Computed values

When FeAsTe (No. 14) is calculated with DFT-HSE06, the theoretical least direct gap is 1.62 eV and the theoretical band gap with spin-orbit coupling is 1.52 eV.
When FeSn2 (I4/mcm) is calculated with DFT-r2SCAN, the surface energy of the lowest termination of the easiest face is 0.76 J/m² and the work function of the lowest termination of the easiest face is 4.28 eV.
When Fe5Co6Ge (Immm) is calculated with DFT-r2SCAN, the shear modulus is 113 GPa and the Young's modulus is 285 GPa.
When chalcopyrite silver selenogallate is calculated with r2SCANh, the formation energy is -0.59 eV per atom. Experiment gives it a formation enthalpy of -239.4 kJ/mol, or -0.6203 eV/atom (298 K, EMF).
We ran DFT-r2SCAN on ZrAl3-type Pd3Tl (I4/mmm) and found that its density is 13.12 g/cm³, its energy above competing phases is -30 meV/atom, its cohesive energy is 3.83 eV/atom and its states at Fermi level is 0.20 per eV per atom.
When a neutral Pd vacancy in L12 PdCu3 (Pm-3m) (Pd-rich) is calculated with DFT-r2SCAN, the formation energy is 1.84 eV.
We ran DFT-r2SCAN on hexagonal dinickel silicide and found that its share of the equilibrium shape on {0001} is 4.6 %.
When SrHf4N6 (No. 12) is calculated with DFT-r2SCAN, the net magnetic moment is 0.00 μB per atom.
We ran DFT-r2SCAN on olivine-type Mg2SnSe4 and found that its bulk modulus is 46 GPa.
When a (111) slab of α-thorium is calculated with r2SCAN+D4, the surface energy is 1.25 J/m².
We ran r2SCAN+U, scaled to measurement on AgZn3InS5 (No. 1) and found that its energy of Mn²⁺'s emission from r2SCAN+U is 2.07 eV.
When In2SnBr6 (No. 146) is calculated with r2SCAN+rVV10, the bulk modulus is 15 GPa.
When Cu2O (red copper oxide) (No. 224) is calculated with r2SCAN+rVV10, the volume is 12.6 Å³ per atom. In the lab, it shows a volume of 12.96 Å³/atom (diffraction).
We ran DFT-r2SCAN on LaPd4Si2 (No. 136) and found that its theoretical band gap is 0.00 eV.
When the (210) surface of cubic perovskite BaNbO3 (Pm-3m) (slab: large) is calculated with DFT-r2SCAN, the adsorption energy of H by r2SCAN is -1.08 eV.
When PtZr8Ge7O32 (No. 5) is calculated with DFT-r2SCAN, the volume is 10.6 Å³ per atom.
We ran DD-r2SCANH with spin-orbit coupling on MgZn2O3 (No. 36) and found that its excess of the least direct gap over the band gap by DD-r2SCANH is 0.00 eV.
When Ta4SeS (No. 99) is calculated with optB88-vdW, the formation energy is -0.53 eV per atom.
When a (120) slab of BiMoO4 (No. 52) is calculated with DFT-r2SCAN, the surface energy is 0.64 J/m².
We ran DFT-r2SCAN on a (101) slab of scheelite-type zirconium orthogermanate (remark: on (101), next to O and Zr) and found that its barrier to splitting gaseous H2 in r2SCAN is 0.357 eV, its barrier to splitting adsorbed H2 in r2SCAN is 0.57 eV, its transition-state energy for splitting H2 in r2SCAN is 0.36 eV and its energy of H2's fragments side by side in r2SCAN is -0.29 eV.
When Ga2SnTe (I-42d) is calculated with the study of doping limits (r2SCAN, against HSE06's band edges), the p-type doping limit above the valence-band top is -0.13 eV and the n-type doping limit below the conduction-band bottom is 0.05 eV.
When wurtzite-derived magnesium germanium nitride is calculated with DFT-r2SCAN, the formation energy is -0.73 eV per atom.
We ran DFT-r2SCAN on In24VSi11S36 (P1) (remark: the magnetic order is undecided) and found that its net magnetic moment is 0.01 μB per atom.
We ran r2SCAN+rVV10 on In2(CN2)3 (No. 167) and found that its volume is 13.9 Å³ per atom.
We ran DFT-r2SCAN on NpFe4Al8 (No. 139) and found that its formation energy is -0.33 eV per atom.
We ran r2SCAN+rVV10 on SrLa2WO7 (P21/c) and found that its shear modulus is 34 GPa and its Young's modulus is 93 GPa.
We ran DFT-r2SCAN on calcium dissolved at low concentration in YZr5N4 (No. 12) and found that its heat of solution of Ca is 0.72 eV, its heat of solution of Ca at saturation is 0.72 eV and its change of volume by one atom of Ca is -0.7 Å³.
We ran DFT-r2SCAN on Pt7RuN16 (No. 148) and found that its bulk modulus is 307 GPa.
We ran DFT-r2SCAN on Zr3NbC2N2 (No. 166) and found that its bulk modulus is 263 GPa.
When ScRuH3 (No. 221) is calculated with r2SCAN+rVV10, the net magnetic moment is 0.00 μB per atom.
We ran DFT-HSE06 on Al8As7N (F-43m) and found that its theoretical band gap is 0.37 eV.
When the (100) surface of SrCdAl3 (I-4m2) is calculated with DFT-r2SCAN, the work function is 3.75 eV.